Simulation summary

1. orthorhombic Ca2Pd4SiGeAs2 (space group Amm2): PBEsol density of states N(E) averaged over approximately EF ± 0.2 eV 0.442 states/eV per atom
2. rhombohedral silver gallium telluride (space group R3m): WC density of states N(E) averaged over approximately EF ± 0.2 eV 0.265 states/eV per atom, average band velocity magnitude at EF 3.467 10⁵ m/s
3. rock-salt tantalum carbide: N12 density of states N(E) averaged over approximately EF ± 0.2 eV 0.304 states/eV per atom, average band velocity magnitude at EF 9.707 10⁵ m/s, unscreened plasma energy averaged over polarisation directions 8.392 eV, ρ0λ averaged over transport directions 6.866 10⁻¹⁶ Ω m²; vs measured: plasma energy = 7.9 eV (fit to optical phase data)
4. cubic FeNbF6 (space group Fm-3m): LDA density of states N(E) averaged over approximately EF ± 0.2 eV 0.579 states/eV per atom, DOS spin polarization near EF -100 %, maximum local spin moment 3.515 Bohr magnetons